| crystal | symmetry | system | experiment | theory | remark | result |
|---|---|---|---|---|---|---|
| tetragonal Pt2RhZn | I-4m2, No. 119 | - | - | PBEsol | - | bulk modulus B 242 GPa |
| KAlS2 | R-3m | - | - | LDA | - | softest optical mode frequency at q = 0 (negative if unstable) 124.2 cm⁻¹ |
| orthorhombic Ni2SnZr2 | Cmmm, No. 65 | biaxial ε∥ = +0.75%, (010) plane | unstrained Ni2SnZr2 (P4/mbm): volume 17.05 Å³/atom (diffraction) | r2SCAN | - | mean atomic volume 17.7 A^3/atom |
| triclinic AlAs5In5Sb | P1, No. 1 | - | - | MACE-MPA-0 (machine-learned potential) | - | vL (polycrystal) 3.571 km s⁻¹; vt (polycrystal) 1.840 km s⁻¹; θD from the mean sound velocity 197.6 K |
| tetragonal As4Ca2SiSn | I-4, No. 82 | - | - | PBEsol | - | mean atomic volume 25.7 A^3/atom |
| trigonal F6Na2Ti | P-31m, No. 162 | - | - | PET-MAD-S 1.6 (machine-learned potential) | without LO-TO splitting | highest Γ-point phonon frequency 586 cm⁻¹ |
| monoclinic In4S3Se | Cm, No. 8 | biaxial ε∥ = +0.5%, (100) plane | - | vdW-DF3-opt2 | - | calculated minimum direct band gap 0.441 eV |
| monoclinic C2GeMg3N6 | C2/m, No. 12 | - | - | LDA | doubtful: the cell and its end members may not have kept one structure | ΔH_mix relative to MgCN2 (R-3m) and MgGeN2 (R-3m) 236.0 meV/atom |
| Ga5NP4 | R3m | - | - | r2SCAN | - | heat of formation -0.39 eV/atom |
| LaAuCdSb2 | P3m1 | - | - | vdW-DF3-opt2 | without LO-TO splitting | highest Γ-point phonon frequency 152 cm⁻¹ |
| monoclinic MgS6V2 | C2/m, No. 12 | - | - | MS0 | - | calculated band gap Eg 0.98 eV |
| BaYPt2 | P4/mmm | - | - | PET-MAD-S 1.6 (machine-learned potential) | - | heat of formation -1.09 eV/atom |
| trigonal GeS2Se4Sn2 | P3m1, No. 156 | - | - | r2SCAN+rVV10 | doubtful: the gap is so narrow that the bands may be inverted | electron effective mass 0.37 m_e |
| Rb2ZnSnTe4 | I-42m | - | - | PBEsol | - | bulk modulus B 19 GPa |
| B2 AlFe | - | - | band gap 0 eV (metallic, no gap) | GW (G0W0 from PBEsol) | - | calculated band gap Eg 0.00 eV |
| orthorhombic Al3Ca2GaZn4 | C222, No. 21 | - | - | PBEsol | - | mean atomic volume 18.6 A^3/atom |